DFT results

CuSnBi (R-3m) | r2SCAN+rVV10 | DOS near EF (about ±0.2 eV): 0.383 states/eV per atom
HgSe (P63/mmc) | r²SCAN | Fermi-surface average of vF: 1.913 10⁵ m/s
CaNiF6 (R-3), biaxially strained by +3.6% in the (11-20) plane | HSE | absorption edge at α = 10 μm⁻¹: 4.513 eV | extinction coefficient at 589 nm: 0.000 | n(193 nm): 2.287 | extinction coefficient at 193 nm: 0.032
CoNi12Cu3 (P4/mmm) | r2SCAN+rVV10 | mean atomic volume: 11 A^3/atom
NaGaAsH (P63mc) | SevenNet-l3i5 (machine-learned potential) | bulk modulus K: 33 GPa
9R-BaSiO3, biaxially strained by -1.5% in the (0001) plane | GGA-PBEsol | mean atomic volume: 11 A^3/atom
ordered HfZr0.25Ti0.75O (Cm) | r²SCAN | shortest O nearest-neighbour distance: 2.161 angstrom | maximum first-shell O–neighbour separation r_max: 2.327 angstrom
TaNiGe (P4/nmm) | r2SCAN+rVV10 | DOS near EF (about ±0.2 eV): 0.755 states/eV per atom
MgScAlTe4 (I-4), uniaxially strained by +1% along [110], zero transverse strain | r2SCANh | calculated minimum direct energy gap: 2.553 eV
CuSi (P63/mmc) | HSE (remark: doubtful: it includes the strain energy of another functional's geometry) | ΔE (vs. Immm phase): 419.4 meV per atom
MgZn5S3Te3 (P3m1), uniaxially strained by +1.5% along [11-20], zero transverse strain | PET-OMAD-S+D3(BJ) (machine-learned potential) | energy relative to the unstrained structure: 1.555 meV per atom | σ (uniaxial, tension positive): 1.403 GPa
Zr2HgSn (P4/mmm) | RPA@r2SCAN | E_f: -0.4 eV atom⁻¹
V2W2Mo3 (C2/m), biaxially strained by -2.25% in the (001) plane | MS-B86bl (remark: doubtful: the average over energy may be far from the value at the Fermi level itself, and can even change the other way) | DOS near EF (about ±0.2 eV): 0.503 states/eV per atom
Ta2V3Rh (R-3m) | PBEsol+DMFT | calculated band-gap energy: 0.0 eV
ordered Cs0.5K0.5IO3 (Pm), +1.5% biaxial (001) strain at constant perpendicular cell length | HSE06+BSE | Eb (lowest direct exciton): 0.885 eV | lowest bright exciton energy: 3.491 eV | refractive index n at 589 nm with electron-hole interaction: 1.906
AgNCO (P21/m) | rev-vdW-DF2 | calculated minimum direct energy gap: 3.231 eV
Hf2SnS5Te (P3m1), biaxially strained by +1.5% in the (0001) plane | r2SCAN+D3(BJ) | lattice parameter along the a axis: 3.739 angstrom | c: 18.04 angstrom | ρ: 5.807 g/cm³ | mean nearest-neighbour distance: 2.597 angstrom | shortest S nearest-neighbour distance: 2.520 angstrom | maximum first-shell S–neighbour separation r_max: 2.593 angstrom
SiI3F (Pnma), at 4.5 GPa | PET-OMat-S+D3(BJ) (machine-learned potential) | mean atomic volume: 29 A^3/atom
In4Al2P3Sb2As (R3), biaxially strained by -2.25% in the (10-10) plane | GGA-PBEsol | energy relative to the unstrained structure: 9.151 meV per atom | average in-plane stress (tensile positive): -2.398 GPa
Ca2SiO4 (I4/mmm), at 16 GPa | r²SCAN | bulk modulus K: 244 GPa [experiment: Ca2SiO4 (P21/c) at ambient pressure: bulk modulus 103 GPa (powder)]
ZnVPO6 (Cm) | GGA-PBEsol | mean atomic volume: 12 A^3/atom
Fe3In (P63/mmc), parallel spins | LDA (VWN) | DOS near EF (about ±0.2 eV): 0.717 states/eV per atom | near-EF spin polarization: -15.11 % | largest atomic spin magnetic moment: 2.189 μB
Co5Cu2 (Immm) | HSE | DOS near EF (about ±0.2 eV): 0.263 states/eV per atom | near-EF spin polarization: -27.66 % | largest atomic spin magnetic moment: 2.108 μB
VTiAs2 (Pmc21) | GGA-PBEsol (remark: without LO-TO splitting) | highest phonon wavenumber at q = 0 (without LO–TO splitting): 321 cm⁻¹